{"formula": "Ga₂Cu₂SeTe₃", "sg": "C2, No. 5", "xc": "vdW-DF-cx", "formation energy [eV/atom]": -0.2}
{"formula": "GaPdLa₂", "sg": "Amm2, No. 38", "xc": "DFT (PBEsol)", "formation energy [eV/atom]": -0.6}
{"formula": "GeSbTe₃", "sg": "P2₁/m, No. 11", "xc": "rVV10", "remark": "doubtful", "density of states within about 0.2 eV of the Fermi level [states/eV per atom]": 0.651}
{"formula": "BeK₂Rb₂As₂", "sg": "R-3m, No. 166", "xc": "DFT (PBEsol)", "remark": "doubtful", "mean electronic relative permittivity": 4.739, "long-wavelength refractive index (mean over directions)": 2.177}
{"formula": "ZnMg₂S₂Se", "sg": "Cmc2₁, No. 36", "xc": "r2SCAN meta-GGA", "hole mass (harmonic mean over directions) [m_e]": 0.664}
{"formula": "VAuS₂", "sg": "R-3m, No. 166", "xc": "HSE06 hybrid DFT", "calculated band gap [eV]": 0.0}
{"formula": "La2RuAlO6", "sg": "R-3", "xc": "TM", "formation energy [eV/atom]": -2.8}
{"formula": "PbCdSeTe", "sg": "P3m1, No. 156", "case": "at a pressure of 3 GPa", "xc": "r2SCAN+D3(BJ)", "lowest optical phonon at the zone centre (negative if imaginary) [cm⁻¹]": 10.06}
{"formula": "Cu₇Ge", "sg": "Fm-3m, No. 225", "xc": "HSE12s", "remark": "doubtful: the k-mesh, or the interpolation on it, may be too coarse", "density of states within about 0.2 eV of the Fermi level [states/eV per atom]": 0.233}
{"formula": "GaIn₂PSb₂", "sg": "P3m1, No. 156", "xc": "PBEsol0", "remark": "doubtful: the k-mesh, or the interpolation on it, may be too coarse", "calculated smallest direct gap [eV]": 0.440}
{"formula": "NiZn₅O₆", "sg": "C2/m, No. 12", "case": "shear strain of +3% between the [100] and [010] directions", "xc": "WC", "largest spin moment on one atom [μB]": 1.536}
{"formula": "ZnBeGe₂N₄", "sg": "I-4, No. 82", "case": "at a pressure of 3 GPa", "xc": "HISS+SOC", "calculated band gap [eV]": 4.8}
{"formula": "AlHf₄B₂Te", "sg": "P-6m2, No. 187", "xc": "DFT (PBEsol)", "volume [Å³/atom]": 18}
{"formula": "cubic BAs", "sg": "F-43m", "case": "+2% biaxial strain in the (110) plane, other dimensions held", "xc": "DD-r2SCANH", "calculated band gap [eV]": 1.8, "expt.": "unstrained BAs (zincblende, F-43m): band gap = 1.82 eV"}
{"formula": "SnIn₂ZnSb₄", "sg": "I-42m, No. 121", "xc": "PET-OMat-S (machine-learned potential)", "volume [Å³/atom]": 35}
{"formula": "MoW₂Nb₃", "sg": "P2/m, No. 10", "case": "uniaxial strain ε = +0.75% along [001]", "xc": "r2SCAN meta-GGA", "longest distance from W to its first shell of neighbours [Å]": 3.288, "mean transverse strain [%]": -0.264}
{"formula": "PtLaAsO", "sg": "P4/nmm, No. 129", "xc": "MACE-MPA-0 (machine-learned potential)", "volume [Å³/atom]": 18}
{"formula": "Mg₂Be₂SeTe₃", "sg": "R3m, No. 160", "xc": "optB86b-vdW", "mean electron effective mass [m_e]": 0.38}
{"formula": "Nb4N5", "sg": "I4/m", "case": "-1.6% biaxial strain in the (001) plane", "xc": "PET-MAD-S 1.6 (machine-learned potential)", "remark": "without LO-TO splitting", "highest zone-center phonon frequency [cm-1]": 631}
{"formula": "Ru₂Ni₂CaBaGe₄", "sg": "C222, No. 21", "xc": "AM05", "calculated band gap [eV]": 0.0}
{"formula": "Ga₂ZnPd₂Y", "sg": "P-3m1, No. 164", "xc": "r2SCAN+SOC", "calculated band gap [eV]": 0.0}
{"formula": "NaO2Cl", "sg": "C2/c", "xc": "r2SCAN meta-GGA", "formation energy [eV/atom]": -0.7, "expt.": "formation enthalpy = -72.65 kcal/mol (298 K)"}
{"formula": "PdAg3", "sg": "Pm-3m", "xc": "HSE06 hybrid DFT", "remark": "doubtful: it includes the strain energy of another functional's geometry", "formation energy [eV/atom]": -0.1}
{"formula": "SrF₂", "sg": "Pnnm, No. 58", "xc": "PET-OMat-S (machine-learned potential)", "volume [Å³/atom]": 20, "expt.": "SrF2 (Fm-3m): volume = 15.54 Å³/atom (diffraction)"}
{"formula": "Mo₂ZrB₂", "sg": "I4/mmm, No. 139", "xc": "HSE06 hybrid DFT", "remark": "doubtful: it includes the strain energy of another functional's geometry", "formation energy [eV/atom]": -0.5}
{"formula": "HgLi₂SiSe₂Te₂", "sg": "Fmm2, No. 42", "case": "shear strain of +2.4% between the [010] and [100] directions", "xc": "DFT (PBEsol)", "energy relative to the unstrained cell [meV/atom]": 0.387, "shear stress [GPa]": 0.195}
{"formula": "half-Heusler InLiGe", "sg": "F-43m, No. 216", "xc": "optB88-vdW", "density of states within about 0.2 eV of the Fermi level [states/eV per atom]": 0.063}
{"formula": "CoMn₃Tb₂Si₄", "sg": "C222, No. 21", "xc": "PET-OMat-S (machine-learned potential)", "bulk modulus [GPa]": 127}
{"formula": "Cr₃V₂", "sg": "I4/mmm, No. 139", "case": "+0.5% (110) biaxial strain", "xc": "DFT (PBEsol)", "remark": "without LO-TO splitting", "highest zone-center phonon frequency [cm-1]": 334}
{"formula": "Ge₂Sn₂S₃Se", "sg": "R3m, No. 160", "case": "shear strain of +3.38% between the [1-100] and [0001] directions", "xc": "DFT (PBEsol)", "lowest optical phonon at the zone centre (negative if imaginary) [cm⁻¹]": 33.40}
{"formula": "TaCo2Al2", "sg": "Fmmm", "xc": "DFT-LDA", "net magnetic moment [μB/atom]": 0.5}
{"formula": "Sr3NF3", "sg": "Pm-3m", "xc": "DFT-LDA", "bulk modulus [GPa]": 73}